γ-GeSe [P63mc] | r2SCAN+rVV10 | modulus of rigidity 22.3 GPa | modulus of elasticity 54.7 GPa | Poisson's ratio σ 0.23 | density 5.31 g/cc | modulus of hydrostatic compression 25.6 GPa | universal elastic anisotropy index 3.3; vs expt.: GeSe (Pnma): density 5.6 g/cm³, bulk modulus 37.9 GPa
Pt4Ni5Fe2 [C2/m] | r²SCAN | product of resistivity and electron mean free path along the least favourable axis 14.7 ×10⁻¹⁶ Ω m² | spin polarization of the current 67 %
HgCaNa2Sb2 [Pmc21] | r2SCAN+rVV10 | first-neighbor distance r(Hg–Sb) 2.86 Å | first-neighbor distance r(Na–Sb) 3.07 Å | first-neighbor distance r(Ca–Sb) 3.17 Å
VPO4·H2O [C2/c] | r2SCAN+U | average vanadium spin moment with its induced spin polarisation included 2 μB
Au2InSb [Amm2] | r²SCAN | CIELAB lightness L* 90 | redness (a*) 1 | CIELAB b* 3 | chroma (C*_ab) 3
GaPtTi2 [P4/mmm] | r²SCAN | partial DOS of Ti 3d states at E_F per eV and Ti atom 1.05 | partial DOS of Pt 5d states at E_F per eV and Pt atom 0.33 | partial DOS of Ga 4s states at E_F per eV and Ga atom 0.027 | partial DOS of Ga 4p states at E_F per eV and Ga atom 0.20
La3Ir2Si2 [Cmcm] | r²SCAN | electronic DOS at the Fermi energy 0.61 per eV per atom
Ga4Zn3Ba [P4/mmm] | r²SCAN | enthalpy of formation -0.25 eV atom⁻¹
Cu9Ni3La [C2/m] | r²SCAN | bare Drude plasma energy 3.77 eV | smallest principal Drude plasma energy ħω_p 3.62 eV | energy of the lowest-lying plasmon 8.91 eV | Q_LSP (−ε′/ε″) at 633 nm 0.30 | absorptance averaged over the solar spectrum in the opaque limit 36 % | visible light transmittance of a 10 nm film 23 %
Fe6GeSi [P4/mmm] | r²SCAN | electronic DOS at the Fermi energy 0.39 per eV per atom
ZnCaSrSb2 [Cmc21] | r2SCAN+rVV10 | V_zz at the Sr nucleus 3.20 ×10²¹ V/m² | Sr-site field-gradient asymmetry parameter 0.26 | absolute value of the nuclear quadrupole coupling constant of strontium 23.6 MHz | max. NQR freq. (Sr) 3.91 MHz | V_zz at the Ca nucleus 1.22 ×10²¹ V/m² | Ca-site field-gradient asymmetry parameter 0.09
ThGaInBr6 [P-31c] | r2SCAN+rVV10 | average QTAIM charge of In 0.78 e | average QTAIM charge of Ga 0.69 e | average QTAIM charge of Th 2.44 e | average QTAIM charge of Br -0.65 e
TiAl10Ba3O20 [C2/m] | r²SCAN | V_zz at the Ti nucleus -5.59 ×10²¹ V/m² | Ti-site field-gradient asymmetry parameter 0.27 | absolute value of the nuclear quadrupole coupling constant of titanium 33.4 MHz | max. NQR freq. (Ti) 7.10 MHz
Ga3V2 [P4/m] | r²SCAN | C11 224 GPa | C12 72.8 GPa | C13 72.1 GPa | C33 227 GPa | C44 94.1 GPa | C66 71.6 GPa
Ba4AsI5 [C2/m] | r2SCAN+rVV10 | enthalpy of formation -1.91 eV atom⁻¹
Pt2Hf3Mg [Pmc21] | r²SCAN | product of resistivity and electron mean free path along the least favourable axis 39.6 ×10⁻¹⁶ Ω m²
Zn12Au6Rh [R-3m] | r²SCAN | calculated E_g 0.00 eV
trifluorophenylboronic acid [P-1] | r2SCAN+rVV10 | n-type DOS effective mass 2.2 m_0 | effective density of states for electrons at T = 300 K 8.1e+19 cm⁻³ | energy separation to the next conduction band 0.00 eV | hole effective mass 2.3 m_0 | m_dh* 4.2 m_0 | N_V (300 K) 2.2e+20 cm⁻³
Fe7CoCa2Sr6O24 [Cmm2] | HSE | calculated energy gap for one spin direction 1.77 eV
NpMnKCl6 [P-31c] | HSE | calculated direct band gap 3.79 eV
Pd2Pa3Si4 [C2/m] | r²SCAN | electron occupation of the 6d subshell per protactinium atom 3.2 | band center ε_6d − E_F of occupied Pa states -2.89 eV | electron occupation of the 5f subshell per protactinium atom 1.5 | band center ε_5f − E_F of occupied Pa states -1.24 eV | electron occupation of the 4d subshell per palladium atom 9.1 | band center ε_4d − E_F of occupied Pd states -4.40 eV
Ga3Ni2Sr3 [Cmcm] | r²SCAN | enthalpy of formation -0.36 eV atom⁻¹
ZnPt2Ni [P4/mmm] | r²SCAN | calculated E_g 0.00 eV
AgMgBa [P-62m] | r²SCAN | product of resistivity and electron mean free path along the least favourable axis 29.3 ×10⁻¹⁶ Ω m²